compound	space group	method	volume [Å³ per atom]	experimental value
BaB6	Pm-3m	rev-vdW-DF2	11.0	volume = 11.11 Å³/atom (diffraction)
3R-zirconium dichloride	R3m	LAK	22.5	volume = 21.33 Å³/atom (diffraction)